* wurtzite ZnSe: PET-OMAD-S (machine-learned potential) (remark: without LO-TO splitting) maximum zone-center phonon frequency (no LO-TO splitting) 214 1/cm; vs measured: ZnSe (zinc blende, F-43m): highest zone-centre phonon 205 cm⁻¹ (powder, 300 K, Raman scattering)
* Al2NP (P3m1): PBEsol (remark: without LO-TO splitting) maximum zone-center phonon frequency (no LO-TO splitting) 642 1/cm
* antifluorite Rb2S (Fm-3m): SevenNet-0 (machine-learned potential) (remark: without LO-TO splitting) maximum zone-center phonon frequency (no LO-TO splitting) 112 1/cm
* InBSF4 (F-43m): PET-MAD-S 1.6 (machine-learned potential) (remark: without LO-TO splitting) maximum zone-center phonon frequency (no LO-TO splitting) 1048 1/cm
* rocksalt SrSe: PBE+D3 (remark: without LO-TO splitting) maximum zone-center phonon frequency (no LO-TO splitting) 134 1/cm; vs measured: zone-centre TO phonon 141 cm⁻¹
* InGaAlP3 (P3m1): GFN1-xTB (tight binding) (remark: without LO-TO splitting) maximum zone-center phonon frequency (no LO-TO splitting) 408 1/cm
* ordered ZnSe0.5Te0.5 (P3m1): PBE+U (remark: without LO-TO splitting) maximum zone-center phonon frequency (no LO-TO splitting) 198 1/cm
* B20 RuSi, at 1.5 gigapascals: PET-OMat-S (machine-learned potential) (remark: without LO-TO splitting) maximum zone-center phonon frequency (no LO-TO splitting) 433 1/cm